DFT results

Compound & Space group & System & Functional & Remark & Result & experiment \\
\hline
monoclinic silver fluorosulfonate & C2/m, #12 & atomically thin sheet, 2-layer slab & HSE06@PBE & - & calculated E$_g$ 3.94 eV & - \\
monoclinic Al$_4$As$_3$F$_3$(010) surface & Cm, #8 & 7.9 Å thin film & PET-MAD-S 1.6 (machine-learned potential) & - & surface energy σ 0.61 J/m2 & - \\
rhombohedral In$_5$Al$_2$As$_5$Sb$_2$ & R3m, #160 & Si$_{\mathrm{Al}}$ (next to 1 As and 3 Sb), 25% Si-doped & PBEsol & doubtful & total spin moment m$_s$ of the cell 0.257 Bohr magnetons; max. atomic spin moment m$_s$ 0.053 Bohr magnetons & - \\
Ti2IrNiGe2 & Pmn21 & - & PBE & - & lowest optical-branch frequency at the BZ center (negative for an imaginary mode) 66.39 cm⁻¹ & - \\
cubic aluminium nitride(110) surface & F-43m, #216 & 6.2 Å thin film & PET-OMAD-S+D3(BJ) (machine-learned potential) & - & surface energy σ 2.82 J/m2 & - \\
L10 PdAu(110) surface & - & 10.0 Å thin film & r2SCAN & doubtful: it includes the strain energy of another functional's geometry & surface energy σ 1.42 J/m2 & - \\
tetragonal Ti$_2$NbN$_3$(001) surface & I4/mmm, #139 & 19.2 Å thin film & r2SCAN & - & work function 3.09 eV & - \\
δ-GaSe & P63mc & sheet, 1 layer & LDA & - & E$_{vac}$ − E$_{VBM}$ 5.98 eV & GaSe (P-6m2): ionisation energy 5.4 eV (ultraviolet photoemission in ultrahigh vacuum) \\
rhombohedral Ti$_2$CO(11-20) surface & R-3m, #166 & 7.5 Å thin film & LDA & - & work function 3.42 eV & - \\
hexagonal WMoS$_4$ & P-6m2, #187 & - & MACE-MPA-0+D3(BJ) (machine-learned potential) & - & polycrystalline shear modulus in the Voigt-Reuss-Hill approximation 41.89 GPa; Hill-averaged Young's modulus 105.4 GPa; c$_{11}$ 281.5 GPa; c$_{12}$ 67.84 GPa; c$_{13}$ 15.53 GPa; c$_{33}$ 64.80 GPa & - \\
Mg2SnZn3S3Se3 & P31m & - & PBE & - & atomic volume 24.7 Å^3/atom & - \\
face-centered cubic hafnium metal(110) surface & - & 14.0 Å thin film & PBE & doubtful: it includes the strain energy of another functional's geometry & surface energy σ 1.90 J/m2 & - \\
rock-salt hafnium(IV) carbide(110) surface & - & 8.1 Å thin film & PBEsol & - & surface energy σ 3.91 J/m2 & HfC (phase not stated): mean surface energy 2.13 J/m² (1723 K, multiphase equilibrium) \\
LaAgOS & P4/nmm & (100) surface, 12.3 Å film & PBEsol & doubtful: it includes the strain energy of another functional's geometry & surface energy σ 1.05 J/m2 & - \\
monoclinic SnPtS$_4$ & C2/m, #12 & - & PBE0@PBE & - & calculated smallest valence-to-conduction band gap at the same k-point 2.649 eV & - \\
monoclinic SnGe$_2$N$_4$(010) surface & P2$_1$/m, #11 & 4.8 Å thin film & SCAN & - & EA 5.87 eV & - \\
Al4AsPSb2 & Cm & - & revPBE+D3 & - & reciprocal of the direction-averaged inverse hole effective mass 0.232 m_0; enthalpy of mixing ΔH$_{mix}$ from the Cm end members Al$_2$AsSb and Al$_2$PSb 1.814 meV per atom & - \\
Mo3Te5Se & - & sheet & PBEsol & doubtful & EA 3.91 eV & - \\
cubic HfCo$_2$ & Fd-3m, #227 & Ni$_{\mathrm{Co}}$, on 1 of 16 sublattice sites & RPBE & doubtful: it includes the strain energy of another functional's geometry & substitution energy E$_{sub}$ -0.27 eV & - \\
tetragonal gallium(III) antimonide(100) surface & I-4m2, #119 & 10.9 Å thin film & r²SCAN+D3(BJ) & doubtful: it includes the strain energy of another functional's geometry & surface energy σ 0.54 J/m2 & - \\
orthorhombic SnSiO$_4$ & C222$_1$, #20 & P$_{\mathrm{O}}$ (site 1 of 2), 12.5% P-doped & PBEsol & - & total spin moment m$_s$ of the cell 1 Bohr magnetons; max. atomic spin moment m$_s$ 0.367 Bohr magnetons & - \\
orthorhombic Ta$_2$VC$_3$(001) surface & Immm, #71 & 14.0 Å thin film & PBE & - & surface energy σ 3.45 J/m2 & - \\
ZnHgSeTe & R3m & (11-20) surface, 8.6 Å film & HSE06 & - & calculated E$_g$ 1.85 eV & - \\
triclinic CuZn$_2$As$_2$O$_8$(001) surface & P-1, #2 & 18.8 Å thin film & PBEsol & - & net magnetic moment μ 0.08 Bohr magnetons per atom & - \\